cubic CuO (Pm-3m, no. 221); r2SCAN+U; shear modulus G: 86 GPa; E-modulus: 223 GPa; vs experiment: CuO (C2/c): shear modulus = 47 GPa (polycrystal, measured elastic data extrapolated to full density), Young's modulus = 125 GPa (polycrystal, measured elastic data extrapolated to full density)